We ran PET-OMat-S (machine-learned potential) on ordered Mg₀.₈Zn₀.₂Te (I4̄m2, no. 119) (remark: without LO-TO splitting) and found that its top optical phonon is 282 cm-1. We ran PBEsol on La2Y2Sn2O (I4/mmm) (remark: without LO-TO splitting) and found that its top optical phonon is 375 cm-1. When GaPd₂La (R3̄m, no. 166) is calculated with PET-OMat-S (machine-learned potential) (remark: without LO-TO splitting), the top optical phonon is 179 cm-1. When chalcopyrite GaAgS₂ (I4̄2d, no. 122) (-1.5% [001] uniaxial strain) is calculated with r²SCAN (remark: without LO-TO splitting), the top optical phonon is 362 cm-1. Measurements on unstrained GaAgS2 (I-42d) find a highest zone-centre phonon of 368 cm⁻¹ (a transverse E mode). When L12 Pt₃Ni (Pm3̄m, no. 221) is calculated with HSE06 (remark: doubtful; without LO-TO splitting), the top optical phonon is 201 cm-1. We ran HSE06 on B2NP (P3m1) (+3% biaxial strain in the (10-10) plane, other dimensions held) (remark: without LO-TO splitting) and found that its top optical phonon is 934 cm-1. When ordered MgS₀.₂₅Te₀.₇₅ (Cm, no. 8) (biaxial ε∥ = -2%, (001) plane) is calculated with PBEsol (remark: without LO-TO splitting), the top optical phonon is 335 cm-1. We ran r²SCAN on YTi2N3 (P-3m1) (on the lattice of YHf2N3) (remark: without LO-TO splitting) and found that its top optical phonon is 466 cm-1. When ordered Mg₀.₂₅Cd₀.₅Hg₀.₂₅S (I4̄2m, no. 121) (+1% biaxial strain parallel to (001), zero out-of-plane strain) is calculated with PBEsol (remark: without LO-TO splitting), the top optical phonon is 328 cm-1. When ordered HgSe₀.₇₅Te₀.₂₅ (R3m, no. 160) is calculated with r²SCAN (remark: without LO-TO splitting), the top optical phonon is 171 cm-1. We ran r²SCAN on rhombohedral Sb (R3̄m, no. 166) (biaxial ε∥ = -1%, (112̄0) plane) (remark: without LO-TO splitting) and found that its top optical phonon is 157 cm-1. In experiments on unstrained Sb (A7 (Sb-I), R-3m), the highest zone-centre phonon is 149.8 cm⁻¹ (300 K, Raman spectroscopy). When CuNiGe3O8 (Cm) (-2.25% biaxial strain in the (100) plane, other dimensions held) is calculated with PET-OMat-S (machine-learned potential) (remark: without LO-TO splitting), the top optical phonon is 731 cm-1. When AlSr₂AsO₆ (Fm3̄m, no. 225) (+1% [111] uniaxial strain) is calculated with r2SCAN+D3(BJ)-ATM (remark: without LO-TO splitting), the top optical phonon is 798 cm-1. When AlNbPt2 (P4/mmm) is calculated with PBEsol (remark: without LO-TO splitting), the top optical phonon is 329 cm-1. We ran PBEsol on Al₂InP₃ (P3m1, no. 156) (external pressure of 1 GPa) (remark: without LO-TO splitting) and found that its top optical phonon is 443 cm-1. When NbAs (I4₁md, no. 109) (biaxial ε∥ = -1%, (110) plane) is calculated with LDA (remark: without LO-TO splitting), the top optical phonon is 293 cm-1. As measured, unstrained NbAs (non-centrosymmetric body-centred tetragonal (NbAs type), I41md) has a highest zone-centre phonon of 268.2 cm⁻¹ (single crystal, 300 K, polarized micro-Raman).